Computed values

Compound  Symmetry  Method  Cell volume per atom [Å^3/atom]  experiment
monoclinic Co1 Rh2 Se4  C2/m, monoclinic  r2SCAN meta-GGA  19  -
hexagonal Al3 Ti5 Zr1  P-6m2, hexagonal  DFT (PBEsol)  17  -
rhombohedral Cs1 La1 S2  R3m, rhombohedral  r²SCAN+rVV10  32  -
monoclinic manganese sulfate (MnSO4)  Pc, monoclinic  DFT (PBE)  18  MnSO4 (Cmcm): volume 12.09 Å³/atom (diffraction)